DFT results

Na3Zr4Se7 [R3]
functional: r2SCAN, from the optical spectrum
Drude plasma energy ħω_p: 2.77 eV

NdAl(BO3)2 [R-3, #148]
functional: hybrid DFT (HSE06)
remark: 4f levels left out
calculated E$_g$: 6.94 eV

ZrGeO4 [I41/amd]
functional: hybrid DFT (HSE06)
V/N: 11.7 A^3/atom
experimental value: ZrGeO4 (I41/a): volume = 10.41 Å³/atom (diffraction)

Tc8RhGe [Amm2], (011) surface
functional: DFT (r2SCAN)
surface energy per unit area: 2.61 J m⁻²